Relaxed structures from a DFT study of interstitial O in PbSe (Fm-3m)

They can include metastable forms and reference structures, such as a clean host or a free molecule. Learned potentials proposed many of the starting structures, and made any amorphous part.

A periodic cell (OPb27Se27, charge -2), relaxed in r2SCAN+rVV10:
55
Lattice="9.2109 0 -9.2109 0 9.2109 -9.2109 9.2109 9.2109 0" pbc="T T T"
Se 12.109 12.099 -15.525
Se 15.522 15.549 -15.523
Se 9.221 9.209 -15.355
Pb 15.178 12.484 -15.175
Pb 12.473 15.14 -15.163
O 13.816 13.791 -13.816
Pb 15.164 15.135 -12.466
Pb 12.456 12.485 -12.45
Se 9.201 6.137 -12.278
Pb 12.254 6.179 -12.253
Se 6.124 9.188 -12.298
Pb 9.205 9.206 -12.293
Se 12.279 9.249 -12.282
Se 9.2 12.265 -12.285
Pb 6.177 12.238 -12.244
Se 15.528 12.097 -12.109
Se 12.108 15.551 -12.114
Pb 6.143 3.073 -9.155
Se 9.212 3.05 -9.213
Se 6.147 6.138 -9.222
Pb 9.212 6.131 -9.211
Se 12.273 6.14 -9.206
Se 3.068 9.209 -9.203
Pb 6.129 9.206 -9.218
Se 9.211 9.204 -9.213
Pb 12.293 9.208 -9.207
Se 15.352 9.207 -9.221
Se 6.138 12.264 -9.224
Pb 9.213 12.286 -9.21
Se 12.285 12.267 -9.198
Se 9.209 15.349 -9.213
Pb 9.209 18.414 -9.212
Pb 3.08 6.135 -9.148
Se 9.217 6.14 -6.15
Pb 6.17 6.18 -6.168
Pb 12.246 12.238 -6.177
Pb 6.137 0.076 -6.139
Se 6.128 3.106 -6.129
Pb 9.159 3.075 -6.14
Pb 0.064 6.134 -6.134
Se 3.087 6.118 -6.123
Pb 3.083 9.152 -6.131
Se 6.141 9.249 -6.145
Pb 9.215 9.207 -6.13
Se 12.298 9.192 -6.125
Se 9.224 12.267 -6.14
Pb 3.074 0.076 -3.073
Pb 0.057 3.073 -3.068
Se 3.082 3.105 -3.083
Se 6.12 6.115 -3.091
Pb 9.148 6.133 -3.078
Pb 6.127 9.144 -3.083
Se 9.202 9.207 -3.07
Pb 3.072 3.073 -0.051
Pb 6.132 6.133 -0.063

A periodic cell (OPb27Se27), relaxed in r2SCAN+rVV10 with forces of up to 0.20 eV/Å left:
55
Lattice="9.2109 0 -9.2109 0 9.2109 -9.2109 9.2109 9.2109 0" pbc="T T T"
O 13.049 11.761 -16.205
Se 9.173 9.207 -15.378
Pb 12.298 9.332 -15.403
Se 15.308 15.355 -15.391
Pb 18.41 15.366 -15.36
Se 11.939 12.551 -14.982
Se 9.198 6.141 -12.286
Pb 12.275 6.146 -12.288
Se 6.142 9.19 -12.309
Pb 9.219 9.203 -12.308
Se 9.201 12.287 -12.292
Se 15.329 12.256 -12.318
Pb 15.338 15.322 -12.326
Se 12.264 15.369 -12.271
Pb 12.287 18.397 -12.288
Se 12.292 9.199 -12.25
Pb 12.332 12.217 -12.054
Pb 6.174 9.163 -9.268
Pb 3.163 12.229 -9.291
Se 6.222 12.266 -9.299
Pb 9.234 12.266 -9.252
Pb 15.395 12.262 -9.272
Se 9.259 3.044 -9.197
Pb 3.085 6.149 -9.196
Se 6.159 6.129 -9.244
Pb 9.239 6.111 -9.212
Se 12.298 6.121 -9.199
Se 3.084 9.167 -9.234
Se 9.224 9.192 -9.231
Pb 12.301 9.169 -9.207
Se 15.373 9.194 -9.237
Se 9.221 15.342 -9.218
Pb 9.234 18.397 -9.238
Se 12.33 12.267 -9.097
Pb 6.145 12.236 -6.294
Pb 8.992 3.034 -6.211
Se 6.016 3.076 -6.18
Pb 6.111 6.151 -6.168
Se 6.138 9.185 -6.171
Pb 9.194 9.207 -6.161
Pb 15.337 9.189 -6.174
Pb 3.016 3.143 -6.113
Se 9.175 6.164 -6.147
Se 3.041 6.325 -6.143
Pb 12.275 6.316 -6.147
Se 12.252 9.336 -6.125
Se 9.178 12.29 -6.133
Se 3.047 3.075 -3.093
Pb 6.159 3.05 -3.138
Se 6.121 6.123 -3.1
Pb 9.218 6.123 -3.094
Pb 6.158 9.18 -3.108
Se 9.212 9.211 -3.083
Pb 9.201 12.268 -3.098
Pb 6.166 6.13 -0.043

A periodic cell (OPb27Se27), relaxed in r2SCAN+rVV10 with forces of up to 0.21 eV/Å left:
55
Lattice="9.2109 0 -9.2109 0 9.2109 -9.2109 9.2109 9.2109 0" pbc="T T T"
Pb 9.243 9.181 -18.344
Se 12.254 12.268 -15.412
Se 15.341 15.31 -15.368
Pb 6.223 9.185 -15.314
Se 9.227 9.197 -15.33
Pb 9.285 12.27 -15.28
Pb 12.345 15.33 -15.307
Se 11.886 9.323 -12.658
Se 9.132 6.11 -12.281
Se 6.003 9.157 -12.293
Se 15.287 12.222 -12.301
Se 9.145 12.266 -12.304
Pb 12.316 12.35 -12.255
Se 12.223 15.352 -12.327
Pb 9.26 3.067 -12.215
Pb 6.159 6.088 -12.216
Pb 12.365 6.241 -12.192
Pb 8.962 9.162 -12.187
Pb 6.166 12.257 -12.22
Pb 9.248 15.32 -12.211
Pb 15.416 9.146 -12.147
O 13.139 8.758 -11.447
Se 3.043 9.159 -9.342
Se 12.263 12.223 -9.273
Se 9.186 3.019 -9.232
Pb 3.135 6.083 -9.189
Se 6.117 6.088 -9.225
Pb 9.268 6.092 -9.152
Se 12.254 6.061 -9.228
Pb 12.421 9.14 -9.159
Se 9.198 9.157 -9.214
Se 6.115 12.225 -9.229
Pb 9.287 12.245 -9.152
Pb 3.139 12.256 -9.186
Se 9.188 15.306 -9.209
Pb 6.212 3.04 -9.143
Pb 6.211 9.168 -9.136
Se 15.407 9.159 -9.147
Pb 6.217 15.296 -9.135
Pb 3.147 9.158 -6.372
Se 6.114 3.022 -6.159
Se 3.061 6.106 -6.213
Se 9.186 6.126 -6.161
Se 9.183 12.247 -6.165
Pb 3.136 3.065 -6.095
Pb 0.075 6.131 -6.066
Pb 6.199 6.1 -6.081
Se 6.121 9.163 -6.143
Pb 9.237 9.194 -6.107
Se 12.291 9.192 -6.133
Pb 6.197 12.254 -6.07
Se 3.024 3.204 -3.114
Se 6.123 6.059 -3.093
Se 9.227 9.19 -3.054
Pb 12.241 9.228 -3.105

A periodic cell (OPb27Se27), relaxed in r2SCAN+rVV10 with forces of up to 0.38 eV/Å left:
55
Lattice="9.2109 0 -9.2109 0 9.2109 -9.2109 9.2109 9.2109 0" pbc="T T T"
Se 14.976 15.278 -15.702
Pb 12.234 9.21 -15.365
Se 9.256 9.232 -15.306
Se 12.292 12.255 -15.292
Pb 9.293 6.16 -15.232
O 16.278 15.519 -14.434
Pb 9.201 9.227 -12.301
Pb 12.265 12.265 -12.3
Se 15.411 12.282 -12.255
Se 9.324 6.148 -12.17
Pb 12.295 6.136 -12.227
Pb 6.267 6.158 -12.212
Se 6.192 9.231 -12.234
Se 12.333 9.208 -12.213
Se 9.271 12.291 -12.226
Pb 9.254 15.353 -12.24
Se 12.334 15.354 -12.23
Pb 6.121 9.204 -9.252
Pb 15.329 12.269 -9.267
Se 9.273 3.08 -9.159
Pb 12.268 3.069 -9.221
Pb 9.26 6.136 -9.201
Se 3.128 9.192 -9.154
Se 9.28 9.21 -9.164
Pb 12.277 9.192 -9.216
Se 15.422 9.216 -9.196
Se 6.205 12.254 -9.199
Pb 9.193 12.27 -9.236
Se 12.339 12.282 -9.152
Pb 12.265 15.339 -9.231
Se 9.264 15.355 -9.162
Se 6.232 6.128 -9.147
Se 12.393 6.127 -9.099
Pb 9.141 3.046 -6.168
Pb 6.095 6.106 -6.185
Pb 15.284 9.14 -6.199
Pb 9.15 9.234 -6.168
Pb 6.06 12.239 -6.222
Pb 12.22 12.268 -6.159
Se 6.165 2.931 -6.114
Se 3.132 6.13 -6.053
Se 9.099 6.146 -6.101
Pb 12.027 6.146 -6.053
Se 6.17 9.209 -6.111
Se 12.291 9.215 -6.072
Se 9.234 12.287 -6.092
Se 6.18 6.144 -3.167
Pb 6.115 3.04 -3.133
Pb 6.128 9.229 -3.124
Pb 12.277 9.216 -3.076
Pb 9.194 12.268 -3.097
Se 3.128 3.075 -3.01
Se 9.272 9.214 -3.02
Pb 6.223 6.141 -0.23
Pb 9.205 9.218 -0.017

A periodic cell (OPb27Se27), relaxed in r2SCAN+rVV10 with forces of up to 0.30 eV/Å left:
55
Lattice="9.2109 0 -9.2109 0 9.2109 -9.2109 9.2109 9.2109 0" pbc="T T T"
Pb 12.194 9.209 -15.38
Pb 15.255 12.263 -15.41
Pb 18.322 15.324 -15.371
Se 9.234 9.194 -15.303
Se 12.287 12.29 -15.251
Se 15.34 15.372 -15.331
Pb 12.189 15.315 -15.126
Se 9.155 6.124 -12.312
Pb 12.127 6.059 -12.292
Pb 9.118 9.181 -12.332
Pb 15.254 9.172 -12.323
Pb 12.199 12.231 -12.291
Pb 15.285 15.316 -12.346
Se 6.155 9.193 -12.22
Se 12.293 9.189 -12.192
Se 9.225 12.263 -12.234
Se 15.369 12.268 -12.246
Se 12.295 15.335 -12.131
O 11.429 5.606 -9.984
Pb 12.164 3.171 -9.274
Pb 9.136 6.066 -9.313
Pb 6.072 9.208 -9.255
Pb 9.172 12.238 -9.256
Pb 15.282 12.266 -9.262
Pb 6.362 15.288 -9.277
Se 9.221 3.009 -9.154
Se 6.114 6.147 -9.189
Pb 3.085 6.18 -9.162
Se 9.263 9.181 -9.167
Se 15.396 9.222 -9.155
Pb 12.217 9.328 -9.233
Se 6.216 12.274 -9.175
Se 9.337 15.329 -9.167
Se 3.104 9.358 -9.144
Se 12.33 12.35 -9.131
Se 12.657 6.354 -8.84
Pb 9.127 3.037 -6.177
Pb 6.074 6.119 -6.165
Pb 9.136 9.183 -6.198
Pb 15.267 9.201 -6.198
Pb 12.197 12.272 -6.16
Se 6.163 3.088 -6.085
Se 9.231 6.127 -6.107
Se 3.057 6.158 -6.106
Se 6.169 9.21 -6.085
Se 12.311 9.239 -6.059
Se 9.22 12.272 -6.086
Pb 6.068 3.026 -3.113
Pb 9.114 6.105 -3.127
Pb 12.196 9.194 -3.089
Pb 9.119 12.225 -3.127
Se 3.091 3.015 -3.023
Se 6.148 6.12 -3.026
Se 9.23 9.187 -3.021
Pb 9.156 9.192 -0.046

A periodic cell (OPb27Se27), relaxed in r2SCAN+rVV10 with forces of up to 0.30 eV/Å left:
55
Lattice="9.2109 0 -9.2109 0 9.2109 -9.2109 9.2109 9.2109 0" pbc="T T T"
Pb 12.287 12.251 -18.354
Se 9.281 9.2 -15.28
Pb 9.235 12.252 -15.322
Pb 12.267 15.314 -15.347
Pb 18.395 15.324 -15.343
Se 15.402 15.376 -15.325
Se 12.376 12.29 -15.25
Se 14.962 12.408 -12.604
Pb 12.226 6.115 -12.283
Pb 9.159 9.152 -12.283
Pb 15.303 9.294 -12.316
Pb 15.293 15.419 -12.328
Se 9.231 6.106 -12.21
Se 6.181 9.249 -12.238
Se 12.29 9.194 -12.191
Pb 12.026 12.211 -12.185
Se 9.097 12.258 -12.22
Se 12.302 15.362 -12.22
O 16.253 11.85 -11.424
Se 6.166 12.273 -9.303
Pb 6.263 3.003 -9.177
Se 6.195 6.128 -9.186
Pb 9.194 6.123 -9.208
Pb 6.106 9.179 -9.248
Pb 12.257 9.17 -9.204
Se 12.322 12.265 -9.156
Pb 12.271 15.322 -9.22
Pb 9.194 18.366 -9.201
Se 9.31 3.059 -9.086
Se 12.333 6.12 -9.143
Se 3.117 9.197 -9.126
Se 9.262 9.194 -9.132
Se 15.402 9.173 -9.145
Pb 9.242 12.247 -9.146
Se 9.262 15.327 -9.14
Pb 6.196 12.241 -6.349
Pb 6.118 6.124 -6.189
Pb 15.32 9.196 -6.174
Se 6.221 3.081 -6.108
Se 3.126 6.133 -6.074
Se 9.266 6.119 -6.069
Pb 3.058 9.196 -6.138
Se 6.216 9.205 -6.117
Pb 9.199 9.172 -6.136
Se 12.338 9.217 -6.072
Se 9.253 12.269 -6.069
Pb 12.248 12.258 -6.138
Pb 6.095 3.082 -3.12
Pb 9.149 6.128 -3.072
Pb 12.248 9.175 -3.081
Se 3.133 3.074 -2.982
Se 6.172 6.305 -3.034
Se 9.276 9.156 -2.996
Pb 0.074 2.991 -2.934
Pb 6.114 6.132 -0.051

A periodic cell (OPb64Se64, charge -2), relaxed in r2SCAN+rVV10:
129
Lattice="-12.2813 0 12.2813 0 12.2813 12.2813 -12.2813 12.2813 0" pbc="T T T"
Pb -0.002 0.003 0.001
Pb -6.136 6.138 0.06
Pb -9.215 9.217 0.064
Pb -3.071 0 3.07
Pb -6.149 3.081 3.076
Se -3.069 3.069 3.068
Pb 0 3.07 3.072
Se -6.148 6.148 3.107
Pb -3.08 6.15 3.081
Pb -12.277 9.203 3.078
Se -9.207 9.213 3.118
Se -12.283 12.283 3.073
Pb -9.204 12.279 3.079
Pb -6.136 0.063 6.135
Se -6.144 3.113 6.143
Pb -3.075 3.08 6.149
Se -9.218 6.135 6.132
Se -3.107 6.148 6.147
Pb -0.06 6.139 6.136
Pb -15.289 9.214 6.137
Se -12.237 9.212 6.147
Se -6.133 9.223 6.133
Se -9.21 12.244 6.145
Se -15.325 12.305 6.139
Pb -12.274 12.279 6.149
Se -12.301 15.327 6.14
Pb -9.211 15.293 6.137
Pb -6.161 6.168 6.161
Pb -9.187 9.192 6.169
Pb -9.216 0.066 9.215
Pb -12.276 3.081 9.203
Se -9.206 3.12 9.207
Pb -15.291 6.136 9.213
Se -12.241 6.146 9.209
Se -6.131 6.132 9.217
Pb -9.19 6.173 9.191
Se -15.354 9.198 9.193
Pb -12.307 9.216 9.219
Se -9.225 9.231 9.224
Pb -6.168 9.19 9.188
Se -3.115 9.212 9.208
Pb -0.062 9.218 9.216
Se -6.146 12.243 9.21
Se -18.439 12.292 9.192
Pb -15.386 12.252 9.206
Se -12.294 12.294 9.215
Pb -9.218 12.311 9.217
Pb -3.079 12.278 9.203
Pb -18.419 15.335 9.213
Se -15.343 15.342 9.216
Pb -6.138 15.293 9.211
Pb -12.253 15.386 9.205
Se -9.197 15.356 9.197
Pb -15.335 18.42 9.214
Se -12.287 18.439 9.198
Se -9.21 6.146 12.241
Pb -15.383 9.208 12.25
Se -6.147 9.212 12.237
Pb -18.426 12.251 12.245
Se -12.284 3.074 12.284
Pb -9.202 3.081 12.275
Se -15.324 6.139 12.307
Pb -12.272 6.151 12.273
Se -18.439 9.2 12.286
Se -12.294 9.217 12.294
Pb -9.218 9.215 12.306
Pb -3.078 9.202 12.277
Se -21.492 12.307 12.304
Se -15.357 12.282 12.28
Pb -12.282 12.281 12.282
Se -9.215 12.293 12.294
Pb -6.149 12.278 12.274
Se -3.074 12.283 12.283
Se -18.415 15.34 12.289
Se -6.14 15.326 12.301
Pb -15.354 15.354 12.279
Se -12.28 15.357 12.28
Pb -9.206 15.385 12.253
Pb -3.071 15.35 12.281
Pb -18.42 18.419 12.299
Se -15.34 18.415 12.293
Pb -12.25 18.427 12.251
Se -9.198 18.438 12.286
Se -12.304 21.493 12.304
Se -12.306 6.14 15.324
Pb -9.213 6.138 15.292
Pb -18.417 9.215 15.332
Se -15.34 9.217 15.339
Pb -6.137 9.214 15.29
Se -18.418 12.293 15.337
Se -6.14 12.307 15.324
Se -21.492 15.328 15.33
Se -9.216 15.342 15.342
Se -18.436 18.438 15.349
Se -12.293 18.416 15.34
Pb -9.215 18.421 15.335
Se -15.33 21.493 15.33
Pb -12.25 9.207 15.384
Se -9.195 9.198 15.351
Pb -15.353 12.279 15.353
Se -12.28 12.282 15.358
Pb -9.206 12.252 15.387
Pb -18.426 15.384 15.378
Se -15.352 15.351 15.352
Pb -12.279 15.355 15.354
Pb -15.382 18.426 15.382
Se -21.674 18.241 18.24
Se -18.24 21.677 18.241
Pb -15.332 9.215 18.418
Se -12.288 9.2 18.439
Pb -18.418 12.308 18.417
Se -15.337 12.294 18.417
Pb -12.244 12.251 18.427
Se -9.193 12.294 18.438
Se -12.288 15.34 18.416
Pb -9.213 15.335 18.419
Se -18.435 15.358 18.434
Pb -15.378 15.384 18.425
Se -15.349 18.438 18.436
Pb -12.3 18.419 18.42
Pb -18.614 18.618 18.617
Pb -21.3 21.302 18.618
O -19.958 19.957 19.96
Pb -21.302 18.616 21.304
Pb -18.615 21.302 21.303
Se -12.304 12.308 21.491
Se -15.329 15.327 21.492
Se -18.239 18.241 21.675
Se -21.675 21.68 21.675

A periodic cell (OPb64Se64), relaxed in r2SCAN+rVV10:
129
Lattice="-12.2813 0 12.2813 0 12.2813 12.2813 -12.2813 12.2813 0" pbc="T T T"
Pb -6.146 6.146 0.006
Pb -0.203 3.046 3.034
Se -3.201 3.084 3.078
Pb -9.227 6.168 3.088
Se -6.163 6.151 3.078
Pb -3.084 6.159 3.076
Pb -12.284 9.229 3.072
Se -9.206 9.242 3.063
Pb -6.138 9.197 3.072
Se -12.283 12.316 3.057
Pb -6.137 0.008 6.135
Se -6.162 3.084 6.143
Pb -6.146 6.149 6.144
Se -3.087 6.16 6.148
Pb -15.352 9.224 6.147
Se -12.286 9.238 6.144
Pb -9.211 9.227 6.145
Se -6.146 9.221 6.146
Se -15.347 12.298 6.14
Pb -12.263 12.314 6.125
Se -9.197 12.316 6.145
Pb -9.218 3.087 6.167
Pb -3.074 3.084 6.156
Pb -12.292 6.163 6.155
Se -9.225 6.178 6.164
Se -12.3 15.383 6.159
Pb -9.175 15.327 6.345
Pb -12.282 3.084 9.217
Se -9.205 3.074 9.25
Pb -6.138 3.08 9.2
Pb -9.215 6.149 9.227
Pb -15.357 6.157 9.218
Se -12.286 6.157 9.23
Se -6.148 6.152 9.21
Pb -3.075 6.155 9.215
Pb -18.421 9.217 9.211
Se -15.355 9.226 9.215
Pb -12.287 9.225 9.214
Se -9.214 9.225 9.215
Pb -6.141 9.221 9.214
Se -3.075 9.225 9.216
Se -18.421 12.29 9.213
Pb -15.347 12.292 9.207
Se -12.28 12.298 9.206
Pb -9.211 12.279 9.223
Se -6.143 12.291 9.22
Se -15.354 15.366 9.213
Pb -12.296 15.366 9.216
Pb -6.133 15.363 9.229
Se -12.289 18.441 9.228
Pb -9.217 18.441 9.226
Se -9.219 15.365 9.345
Se -21.5 12.249 12.242
Se -18.386 15.371 12.245
Se -12.291 3.079 12.301
Se -15.353 6.15 12.288
Pb -12.276 6.141 12.302
Se -9.209 6.157 12.307
Pb -6.137 6.159 12.278
Se -18.424 9.222 12.282
Pb -15.351 9.217 12.281
Se -12.285 9.224 12.284
Pb -9.215 9.227 12.278
Se -6.145 9.229 12.285
Pb -3.073 9.222 12.281
Pb -18.407 12.278 12.266
Se -15.354 12.291 12.279
Pb -12.275 12.291 12.28
Se -9.214 12.299 12.286
Pb -6.147 12.295 12.287
Se -3.08 12.294 12.282
Pb -21.427 15.291 12.295
Pb -15.338 15.362 12.279
Se -12.286 15.368 12.303
Pb -9.22 15.363 12.336
Se -6.154 15.368 12.293
Se -15.35 18.433 12.288
Pb -12.286 18.434 12.287
Se -9.22 18.433 12.305
Se -12.286 21.502 12.288
Pb -9.213 21.48 12.28
O -20.75 14.603 14.615
Pb -9.189 6.335 15.33
Pb -21.424 12.295 15.289
Pb -18.429 15.291 15.292
Se -15.385 15.357 15.345
Se -18.446 18.438 15.35
Se -12.299 6.173 15.37
Se -15.352 9.22 15.353
Pb -12.292 9.223 15.354
Pb -6.137 9.226 15.354
Se -9.219 9.334 15.359
Se -18.381 12.249 15.357
Pb -15.331 12.286 15.351
Se -12.277 12.312 15.351
Pb -9.214 12.326 15.356
Se -6.147 12.298 15.354
Pb -3.08 12.279 15.351
Pb -12.304 15.368 15.363
Se -9.264 15.397 15.405
Pb -6.193 15.361 15.361
Pb -15.366 18.431 15.356
Se -12.304 18.459 15.365
Se -15.357 21.505 15.353
Se -21.815 15.659 15.673
Pb -12.283 6.148 18.423
Pb -15.351 9.222 18.428
Se -12.289 9.236 18.43
Pb -9.214 9.223 18.435
Pb -18.408 12.285 18.432
Se -15.344 12.298 18.425
Pb -12.276 12.295 18.418
Se -9.211 12.314 18.416
Se -18.441 15.359 18.429
Pb -15.353 15.365 18.425
Se -12.303 15.378 18.444
Pb -18.441 18.422 18.418
Se -15.37 18.438 18.427
Se -21.511 18.455 18.441
Se -18.426 21.504 18.424
Pb -12.287 9.223 21.494
Pb -15.352 12.292 21.492
Se -12.285 12.299 21.486
Pb -9.21 12.286 21.475
Se -15.356 15.366 21.496
Se -18.429 18.43 21.494
Se -21.495 21.501 21.492
Pb -12.292 12.287 24.551
Pb -15.368 15.364 24.556

A periodic cell (OPb27Se27), relaxed in r2SCAN+rVV10 with forces of up to 0.39 eV/Å left:
55
Lattice="9.2109 0 -9.2109 0 9.2109 -9.2109 9.2109 9.2109 0" pbc="T T T"
Se 15.355 15.424 -15.354
Se 9.22 9.211 -15.322
Pb 12.257 9.213 -15.347
Se 12.333 12.289 -15.284
Pb 18.389 15.38 -15.349
Pb 9.28 12.293 -15.222
Se 15.38 12.293 -12.394
Se 9.245 6.15 -12.25
Pb 12.297 6.158 -12.271
Pb 3.086 9.206 -12.275
Se 6.169 9.213 -12.274
Pb 9.219 9.203 -12.271
Pb 15.355 15.389 -12.325
Pb 9.274 3.079 -12.222
Se 12.312 9.225 -12.243
Pb 6.275 12.295 -12.202
Se 9.314 12.291 -12.182
Pb 12.31 12.291 -12.219
Se 12.314 15.357 -12.242
Pb 15.445 12.285 -9.463
Se 9.246 3.078 -9.185
Pb 3.084 6.137 -9.198
Se 12.314 6.138 -9.181
Se 6.18 6.166 -9.23
Pb 9.219 6.153 -9.2
Pb 0.012 9.202 -9.2
Se 3.105 9.226 -9.182
Pb 6.145 9.213 -9.24
Se 9.251 9.222 -9.181
Pb 12.296 9.217 -9.2
Se 15.391 9.201 -9.228
Pb 3.079 12.285 -9.211
Pb 9.277 12.285 -9.186
Se 9.251 15.355 -9.181
Se 6.208 12.287 -9.143
Se 12.366 12.286 -9.124
Se 5.761 3.071 -6.519
Pb 6.094 6.134 -6.192
Pb 15.302 9.222 -6.197
Pb 6.099 12.275 -6.183
Se 3.06 6.166 -6.102
Se 9.221 6.164 -6.114
Pb 12.253 6.151 -6.136
Se 6.143 9.139 -6.138
Pb 9.18 9.195 -6.133
Se 12.268 9.204 -6.105
Se 9.091 12.292 -6.119
Pb 12.029 12.289 -6.056
O 7.044 3.083 -5.21
Se 6.169 6.163 -3.062
Pb 9.22 6.163 -3.062
Pb 6.147 9.19 -3.11
Se 3.108 3.081 -3.04
Se 9.246 9.225 -3.038
Pb 6.15 6.147 -0.028

A periodic cell (OPb64Se64), relaxed in r2SCAN+rVV10:
129
Lattice="-12.2813 0 12.2813 0 12.2813 12.2813 -12.2813 12.2813 0" pbc="T T T"
Pb -9.206 9.212 0.01
Pb -12.271 12.276 0.011
Se -3.047 3.071 3.057
Pb -9.198 6.125 3.084
Se -6.126 6.149 3.051
Pb -12.271 9.211 3.076
Se -9.205 9.208 3.077
Pb -15.34 12.279 3.079
Se -12.27 12.284 3.083
Pb -9.199 12.276 3.083
Pb -12.26 15.353 3.099
Se -6.524 3.071 5.756
Pb -6.18 6.125 6.101
Se -3.075 6.133 6.141
Pb -15.36 9.227 6.145
Se -12.292 9.217 6.149
Se -6.158 9.164 6.125
Pb -3.078 9.195 6.145
Se -15.355 12.288 6.142
Pb -6.154 12.274 6.13
Pb -9.213 15.353 6.144
Se -9.233 6.151 6.156
Pb -9.226 9.209 6.151
Pb -12.289 12.288 6.154
Se -9.213 12.28 6.152
Pb -15.3 15.351 6.234
Se -12.216 15.354 6.189
Pb -12.289 18.418 6.155
O -5.24 3.077 7.056
Pb -12.287 3.071 9.246
Se -9.223 3.072 9.235
Pb -15.347 6.142 9.218
Se -12.278 6.142 9.224
Pb -9.202 6.145 9.224
Se -6.141 6.134 9.207
Pb -3.071 6.14 9.212
Pb -18.419 9.227 9.205
Se -15.347 9.218 9.216
Pb -12.276 9.212 9.225
Se -9.206 9.212 9.22
Pb -6.138 9.195 9.205
Se -3.067 9.208 9.216
Pb -21.485 12.279 9.224
Se -18.422 12.288 9.21
Pb -15.353 12.286 9.211
Se -12.276 12.279 9.22
Pb -9.207 12.283 9.219
Se -6.133 12.271 9.2
Pb -3.065 12.282 9.218
Pb -12.235 15.351 9.245
Se -9.174 15.352 9.227
Se -12.274 18.425 9.223
Pb -9.204 18.421 9.219
Pb -12.277 21.493 9.225
Pb -18.331 15.352 9.271
Se -15.266 15.357 9.297
Pb -18.411 6.16 12.249
Pb -6.131 12.267 12.248
Se -6.124 15.358 12.159
Pb -15.316 3.07 12.276
Se -12.253 3.072 12.309
Se -15.339 6.141 12.286
Pb -12.272 6.146 12.292
Se -9.2 6.14 12.293
Se -18.414 9.217 12.273
Pb -15.339 9.212 12.287
Se -12.273 9.208 12.29
Pb -9.207 9.211 12.292
Se -6.133 9.212 12.273
Se -21.48 12.284 12.294
Pb -18.41 12.288 12.277
Se -15.342 12.279 12.288
Pb -12.274 12.272 12.289
Se -9.2 12.281 12.292
Se -3.06 12.281 12.285
Pb -21.463 15.353 12.304
Pb -15.32 15.351 12.331
Se -12.25 15.352 12.314
Pb -9.195 15.353 12.304
Pb -18.409 18.418 12.277
Se -15.34 18.425 12.29
Pb -12.274 18.429 12.289
Se -9.201 18.424 12.292
Pb -15.339 21.493 12.288
Se -12.273 21.49 12.29
Se -18.377 15.355 12.362
Pb -6.035 15.352 15.108
Pb -18.413 9.208 15.338
Pb -6.131 9.211 15.339
Se -6.126 12.273 15.332
Pb -15.34 6.144 15.362
Se -12.271 6.139 15.365
Se -15.345 9.213 15.357
Pb -12.272 9.211 15.357
Se -9.207 9.214 15.357
Se -18.413 12.279 15.352
Pb -15.346 12.282 15.357
Se -12.271 12.281 15.364
Pb -9.197 12.299 15.366
Se -21.485 15.353 15.363
Pb -18.422 15.352 15.357
Se -15.338 15.352 15.39
Pb -12.259 15.353 15.369
Se -9.157 15.356 15.406
Pb -21.482 18.427 15.364
Se -18.413 18.424 15.357
Pb -15.344 18.421 15.36
Se -12.272 18.423 15.363
Se -15.344 21.491 15.357
Se -12.291 9.212 18.43
Pb -9.225 9.211 18.432
Se -15.366 12.27 18.431
Pb -12.317 12.268 18.433
Se -9.233 12.272 18.437
Pb -6.179 12.294 18.384
Pb -15.394 15.35 18.439
Se -18.433 15.35 18.421
Se -12.407 15.359 18.439
Se -21.489 18.424 18.432
Pb -18.433 18.428 18.414
Se -15.367 18.433 18.431
Pb -12.315 18.441 18.434
Se -18.437 21.539 18.409
Pb -9.452 15.353 18.525
Se -12.279 12.282 21.502
Pb -18.407 15.35 21.452
Se -15.358 15.353 21.486
Se -18.414 18.432 21.481
Se -21.489 21.491 21.5
